MACE-MPA-0 (machine-learned potential) predicts that CaCu2O2 [I41/amd] has an E_form of -1.5 eV per atom. DFT (PBE) predicts that MgSc2PbO6 [Imm2] (remark: doubtful: it includes the strain energy of another functional's geometry) has an E_form of -2.4 eV per atom. revTPSS gives Sn7Si [P-43m] an E_form of 0.1 eV per atom. Experiment gives NiZr (Cmcm) a formation enthalpy of -101 kJ/mol, or -0.523 eV per atom (give or take 0.016, by direct synthesis calorimetry). DFT (r2SCAN) gives B2 NiZr an E_form of -0.3 eV per atom. DFT (PBEsol) predicts that Sr2WO4 [I4/mmm] has an E_form of -2.6 eV per atom. PET-OMat-S (machine-learned potential) predicts that In2AuSb3 [Cm] (ordered Cm structure) has an E_form of 0.0 eV per atom. DFT (PBE) predicts that Ba2CuCr2P4 [Ibam] has an E_form of -0.7 eV per atom. DFT (PBEsol) predicts that GeNiSi [F-43m] has an E_form of -0.3 eV per atom. DFT (LDA) gives Nb3AsP2 [Cm] (remark: doubtful: it includes the strain energy of another functional's geometry) an E_form of -1.0 eV per atom. DFT (PBE) gives InAl5P6 [Cm] an E_form of -0.5 eV per atom. PET-MAD-S 1.6 (machine-learned potential) gives W4Mo3 [Fmm2] an E_form of 0.0 eV per atom. DFT (PBE) gives GeSi3 [C2] an E_form of 0.2 eV per atom.